First-principles data

β-Pb$_3$P$_2$O$_8$ (R$\bar{3}$m, #166); r²SCAN (remark: doubtful: it includes the strain energy of another functional's geometry); E$_f$ -2.13 eV/atom [measured: Pb3P2O8 (C2/c): formation enthalpy = -620.3 kcal/mol (single crystal, 298 K)]
Ag$_2$ZnC$_4$N$_4$S$_4$ (C2/c, #15), -0.75% [100] uniaxial strain; GGA-PBE; theoretical smallest direct gap 3.151 eV
CoPt$_2$Ni (Cmmm, #65); PET-OMat-S (machine-learned potential); E$_f$ -0.09 eV/atom
Ni$_4$B$_6$O$_{15}$ (R3, #146); r²SCAN; magnetization M 0.16 μ_B/atom
ordered GaP$_{0.4}$As$_{0.6}$ (I$\bar{4}$m2, #119), (001) biaxial strain, ε = -2.4%; DFT-LDA; harmonic mean of the directional hole effective masses 0.143 m_0; E$_{strain}$ 10.91 meV/atom; direction-averaged in-plane stress σ$_{ip}$ (positive for tension) -3.439 GPa
SrSnO2 (P4mm); mBJ; harmonic mean of the directional hole effective masses 0.709 m_0
arsenic, 2D sheet, +3% in-plane uniaxial strain perpendicular to the shortest lattice vector, other dimensions fixed; DFT-LDA; VBM depth below vacuum 4.32 eV
LuNiP (F$\bar{4}$3m, #216); DFT-LDA; theoretical E$_{gap}$ 0.53 eV
ordered CdS$_{0.5}$Se$_{0.5}$ (P$\bar{4}$m2, #115), (001) biaxial strain, ε = +3%; GGA-PBEsol; V/N 26.8 A^3/atom
cubic lanthanum aluminate, external pressure of 2 GPa; GGA-PBEsol; ρ$_{calc}$ 6.685 g/cc; mean nearest-neighbour distance 2.035 Å; shortest interatomic distance involving Al 1.880 Å [measured: LaAlO3 (pseudocubic perovskite, R-3c) at ambient pressure: density = 6.51 g/cm³ (single crystal, 298 K)]
cubic magnesium peroxide; LAK; V/N 9.5 A^3/atom
CdSc$_2$O$_4$ (I$\bar{4}$, #82), external pressure of 4 GPa; GGA-PBEsol (remark: doubtful); harmonic mean of the directional hole effective masses 3.150 m_0
periclase (magnesium oxide); GGA-PBE; lattice parameter along the a axis 4.254 Å; ρ$_{calc}$ 3.479 g/cc; mean nearest-neighbour distance 2.127 Å; shortest interatomic distance involving Mg 2.127 Å [measured: a = 4.212 Å (single crystal), density = 3.58 g/cm³ (magnesia)]
Ag$_3$In$_3$SnSb (Pmm2, #25); GGA-PBEsol; E$_f$ 0.07 eV/atom
L12 ScGa3 (Pm-3m), on the lattice of ScAl3; r²SCAN; K$_0$ 79 GPa
lithium zinc antimonide (P6$_3$mc, #186), +1.2% [010] uniaxial strain; PET-OMat-S (machine-learned potential); V/N 20.8 A^3/atom
Hf$_2$ZrGeO$_8$ (Pmm2, #25); GGA-PBEsol; V/N 10.8 A^3/atom
Li2TiWO6 (P4/m); GGA-PBE (remark: doubtful: it includes the strain energy of another functional's geometry); E$_f$ -2.42 eV/atom
ordered In$_{0.75}$Ga$_{0.25}$Se (I422, #97); PET-MAD-S 1.6 (machine-learned potential); V/N 27.2 A^3/atom
CdGeBr$_6$, 2D sheet; WC; electron affinity (EA) 5.35 eV
AgAuS (Cmcm, #63); GGA-PBEsol; ρ$_{calc}$ 9.309 g/cc; lattice parameter along the a axis 4.492 Å; length of lattice vector b 7.171 Å; lattice parameter c 7.462 Å; Au-site bond length averaged over the 3 nearest neighbours 2.514 Å [measured: AgAuS (petrovskaite): density = 9.44 g/cm³ (X-ray density)]
NaGaSeTe, sheet; GGA-PBEsol; mean nearest-neighbour distance 2.735 Å; out-of-plane distance between the outermost atoms 5.954 Å; lattice parameter along the a axis 4.021 Å; Na-site bond length averaged over the 4 nearest neighbours 2.875 Å
wurtzite Si$_{0.5}$Ge$_{0.5}$ (P6$_3$mc, #186); GFN1-xTB (tight binding) (remark: without LO-TO splitting); top zone-centre optical mode 333 cm^-1 [measured: Si0.5Ge0.5 (diamond-type random alloy, Fd-3m): highest zone-centre phonon = 490 cm⁻¹ (film, 300 K, Raman scattering)]
rhombohedral Al4C3 (R-3m); DFT-LDA (remark: doubtful: it includes the strain energy of another functional's geometry); E$_f$ -0.13 eV/atom [measured: formation enthalpy = -209 kJ/mol (298 K)]
ZrSe2 (P-3m1), at 2 GPa; DFT-LDA (remark: doubtful); electronic DOS in a window of about ±0.2 eV centered on the Fermi energy 0.137 states/eV per atom
InGaPAs (Pm), -1.2% biaxial strain in the (100) plane; PET-MAD-S 1.6+D3(BJ) (machine-learned potential); V/N 23.5 A^3/atom
ZrNiSi$_4$ (R$\bar{3}$m, #166); GGA-PBE; electronic DOS in a window of about ±0.2 eV centered on the Fermi energy 0.293 states/eV per atom
TiSiC$_2$ (R3m, #160), (0001) biaxial strain, ε = -1%; GGA-PBEsol; V/N 11.4 A^3/atom
MoNb2CN2 (P3m1); PET-OMAD-S (machine-learned potential); single-crystal elastic constant C44 39.91 GPa; ν (Hill average) 0.394; longitudinal sound velocity v$_l$ (polycrystalline) 6.535 km/s; shear sound speed (polycrystalline) 2.738 km/s; Debye temperature from elastic constants 420.8 K
ordered Hf$_{0.25}$Zr$_{0.75}$O$_2$ (Amm2, #38), +0.75% [010] uniaxial strain; CHGNet 0.3.0+D3(BJ) (machine-learned potential); E$_{strain}$ 0.319 meV/atom; σ (uniaxial, tension positive) 1.242 GPa
ordered Ga$_{0.5}$Sc$_{0.5}$N (P3m1, #156); HSE; theoretical E$_{gap}$ 3.29 eV
Ca$_3$FeN$_3$ (P6$_3$/m, #176); SevenNet-0 (machine-learned potential); V/N 16.0 A^3/atom